First-principles data

Crystal	Space group	Case	Theory	Remark	Result	lab value
Ho-211 (BaHo2CuO5)	-	-	PBE0	4f levels left out	calculated bandgap 4.55 eV	-
zhangpeishanite (BaClF)	-	-	vdW-DF2	-	unit cell dimension a 4.484 Å; cell length c 7.423 Å	a = 4.394 Å (PbFCl type)
cubic BaTiO3	Pm-3m	-	vdW-DF2	-	formation energy from the elements -3.43 eV per atom	BaTiO3 (P4mm): formation enthalpy = -1659.8 kJ/mol (298 K)
Ca4GdO(BO3)3	Cm	-	AM05	-	magnetization M 0.39 Bohr magnetons per atom	-
Pb3Bi2S6	Cmcm	-	RPBE	it relaxed far from the starting structure	calculated bandgap 0.88 eV	-
VMoO5	P4/n	r2SCAN+U+rVV10 relaxed structure	CAM-B3LYP	-	calculated bandgap 6.55 eV	band gap = 1.6 eV (photoacoustic spectroscopy)
hawleyite (CdS)	-	-	BEEF-vdW	-	volume per atom 26.6 Å³ per atom	volume = 24.81 Å³/atom (diffraction)
NdB6	Pm-3m	-	DFT (r2SCAN)	-	K0 182 GPa	bulk modulus = 205 GPa (single crystal, 200 K, ultrasonic)